Formula	Symmetry	System	measured	Method	Result
WMoP2Br2	P-6m2	-	-	rev-vdW-DF2	lattice parameter a 3.225 angstrom; c lattice constant 12.41 angstrom; mass density 7.453 g/cm3; mean NN distance 2.551 angstrom; minimum first-shell coordination distance d_min of P 2.458 angstrom; longest P–neighbour distance in the first coordination sphere 2.458 angstrom
kesterite Cu2ZnSnSe4	I-4	biaxially strained by -2.25% in the (001) plane	Cu2ZnSnSe4 (tetragonal, I-4): density 5.657 g/cm³ (single crystal, grown by chemical transport, X-ray density); unstrained Cu2ZnSnSe4 (I-4): a = 5.702, c = 11.352 Å (powder)	r2SCAN meta-GGA	lattice parameter a 5.571 angstrom; c lattice constant 11.70 angstrom; mass density 5.735 g/cm3; mean NN distance 2.426 angstrom; minimum first-shell coordination distance d_min of Sn 2.573 angstrom; longest Sn–neighbour distance in the first coordination sphere 2.573 angstrom
YScInN3	P-3m1	-	-	DFT (PBE)	lattice parameter a 3.343 angstrom; c lattice constant 16.24 angstrom; mass density 6.142 g/cm3; mean NN distance 2.341 angstrom; minimum first-shell coordination distance d_min of N 2.285 angstrom; longest N–neighbour distance in the first coordination sphere 2.409 angstrom
Pb2FeNbO6	P4/mmm	-	PbNb0.5Fe0.5O3 (alloy, rhombohedral perovskite, R3m): density 8.47 g/cm³ (ceramic, 298 K, X-ray density, X-ray diffraction)	r2SCAN meta-GGA	lattice parameter a 3.987 angstrom; c lattice constant 8.081 angstrom; mass density 8.523 g/cm3; mean NN distance 2.121 angstrom; minimum first-shell coordination distance d_min of Fe 1.993 angstrom; longest Fe–neighbour distance in the first coordination sphere 2.067 angstrom
RuRhCo2Al4	Pmm2	-	-	DFT (PBEsol)	lattice parameter a 2.927 angstrom; length of lattice vector b 4.096 angstrom; c lattice constant 16.36 angstrom; mass density 7.277 g/cm3; mean NN distance 2.477 angstrom; minimum first-shell coordination distance d_min of Rh 2.510 angstrom
Dy2FeRh2Sn5	Cmc21	-	-	DFT (PBE)	lattice parameter a 4.391 angstrom; length of lattice vector b 26.48 angstrom; c lattice constant 7.300 angstrom
GaSc5N6	Amm2	-	-	r2SCAN meta-GGA	lattice parameter a 4.498 angstrom; length of lattice vector b 3.643 angstrom; c lattice constant 19.18 angstrom; mass density 4.001 g/cm3; mean NN distance 2.093 angstrom; minimum first-shell coordination distance d_min of Sc 2.065 angstrom
romarchite (SnO)	-	biaxially strained by -1.2% in the (001) plane	unstrained SnO (tP4, P4/nmm): a = 3.81 Å; unstrained SnO (tetragonal, P4/nmm): density 6.446 g/cm³	r²SCAN+D3(BJ)	lattice parameter a 3.755 angstrom; c lattice constant 4.805 angstrom; mass density 6.605 g/cm3; mean NN distance 2.210 angstrom; minimum first-shell coordination distance d_min of Sn 2.210 angstrom; longest Sn–neighbour distance in the first coordination sphere 2.210 angstrom
TaWMo2Si8	Cmm2	at p = 3 GPa	-	DFT (PBEsol)	lattice parameter a 4.527 angstrom; length of lattice vector b 7.876 angstrom; c lattice constant 9.043 angstrom; mass density 8.049 g/cm3; mean NN distance 2.599 angstrom; minimum first-shell coordination distance d_min of Si 2.583 angstrom
Ca2FeSbO6	P21/m	-	-	PBE+U	lattice parameter a 5.488 angstrom; length of lattice vector b 7.792 angstrom; c lattice constant 5.652 angstrom; angle between the a and c axes of the conventional cell 90.10 °
WMoN2	P-3m1	uniaxial [1-100] strain of -1.5%	-	DFT (PBE)	lattice parameter a 2.827 angstrom; c lattice constant 5.771 angstrom; mass density 12.67 g/cm3; mean NN distance 2.180 angstrom; minimum first-shell coordination distance d_min of Mo 2.186 angstrom; longest Mo–neighbour distance in the first coordination sphere 2.191 angstrom
PbNdZnTaO6	F-43m	at 15 GPa	-	DFT (PBE)	lattice parameter a 7.848 angstrom; mass density 9.535 g/cm3; mean NN distance 2.115 angstrom; minimum first-shell coordination distance d_min of O 1.946 angstrom; longest O–neighbour distance in the first coordination sphere 1.977 angstrom; change in cell volume -7.922 %
TaVSe5	I4mm	at p = 4.5 GPa	-	DFT (PBEsol)	lattice parameter a 6.608 angstrom; c lattice constant 10.27 angstrom; mass density 4.640 g/cm3; mean NN distance 2.270 angstrom; minimum first-shell coordination distance d_min of Ta 2.297 angstrom; longest Ta–neighbour distance in the first coordination sphere 2.413 angstrom
TiW3	C2/m	+1% uniaxial strain along [010]	-	r2SCAN meta-GGA	lattice parameter a 9.498 angstrom; length of lattice vector b 4.513 angstrom; c lattice constant 6.328 angstrom; mass density 15.58 g/cm3; mean NN distance 2.711 angstrom; minimum first-shell coordination distance d_min of W 2.688 angstrom
YSc2InN4	Pmm2	biaxially strained by +2% in the (001) plane	-	r2SCAN meta-GGA	lattice parameter a 3.357 angstrom; length of lattice vector b 4.754 angstrom; c lattice constant 6.505 angstrom; mass density 5.593 g/cm3; mean NN distance 2.300 angstrom; minimum first-shell coordination distance d_min of In 2.359 angstrom
Sc3InN4	R-3m	uniaxial [0001] strain of -3%	-	DFT (PBEsol)	lattice parameter a 3.228 angstrom; c lattice constant 30.17 angstrom; mass density 5.596 g/cm3; mean NN distance 2.234 angstrom; minimum first-shell coordination distance d_min of N 2.214 angstrom; longest N–neighbour distance in the first coordination sphere 2.290 angstrom
Sc5InN6	C2/m	biaxially strained by -0.8% in the (001) plane	-	DFT (PBE)	lattice parameter a 16.55 angstrom; length of lattice vector b 3.198 angstrom; c lattice constant 5.592 angstrom; mass density 5.027 g/cm3; mean NN distance 2.234 angstrom; minimum first-shell coordination distance d_min of In 2.304 angstrom
LaAu	Cmcm	-	a = 3.95, b = 11.2, c = 4.78 Å (on the paper's own axes)	DFT (PBEsol)	lattice parameter a 3.941 angstrom; length of lattice vector b 11.36 angstrom; c lattice constant 4.749 angstrom; mass density 10.50 g/cm3; mean NN distance 3.104 angstrom
CsInCl4	P42/nmc	at p = 2 GPa	-	DFT (PBEsol)	lattice parameter a 6.843 angstrom; c lattice constant 8.275 angstrom; mass density 3.339 g/cm3; mean NN distance 2.517 angstrom; minimum first-shell coordination distance d_min of In 2.347 angstrom; longest In–neighbour distance in the first coordination sphere 2.347 angstrom
FePt2Ni	Cmmm	-	FePt2Ni (ferronickelplatinum, P4/mmm): density 15.39 g/cm³ (calculated from X-ray cell)	DFT (PBEsol)	lattice parameter a 5.401 angstrom; length of lattice vector b 7.176 angstrom; c lattice constant 2.697 angstrom; mass density 16.04 g/cm3; mean NN distance 2.619 angstrom; minimum first-shell coordination distance d_min of Fe 2.619 angstrom
InGa5SbAs5	P3m1	+1% biaxial strain in the (0001) plane	-	r2SCAN meta-GGA	lattice parameter a 4.157 angstrom; c lattice constant 20.11 angstrom; mass density 5.294 g/cm3; mean NN distance 2.477 angstrom; minimum first-shell coordination distance d_min of In 2.592 angstrom; longest In–neighbour distance in the first coordination sphere 2.821 angstrom
Mg2SiO4	I4/mmm	at 5 GPa	Mg2SiO4 (olivine, Pnma) at ambient pressure: density 3.22 g/cm³	DFT (PBE)	lattice parameter a 3.467 angstrom; c lattice constant 10.66 angstrom; mass density 3.645 g/cm3; mean NN distance 1.809 angstrom; minimum first-shell coordination distance d_min of Mg 1.945 angstrom; longest Mg–neighbour distance in the first coordination sphere 1.945 angstrom
Ge2SiC	P3m1	biaxially strained by +1.5% in the (0001) plane	-	DFT (PBE)	lattice parameter a 3.642 angstrom; c lattice constant 6.044 angstrom; mass density 4.434 g/cm3; mean NN distance 2.140 angstrom; minimum first-shell coordination distance d_min of Si 2.321 angstrom; longest Si–neighbour distance in the first coordination sphere 2.432 angstrom
CoAuRuAl	Pmmm	at p = 9 GPa	-	DFT (PBEsol)	lattice parameter a 3.964 angstrom; length of lattice vector b 3.299 angstrom; c lattice constant 3.984 angstrom; mass density 12.24 g/cm3; mean NN distance 2.579 angstrom; average of the 12 shortest interatomic distances from the Co site 2.658 angstrom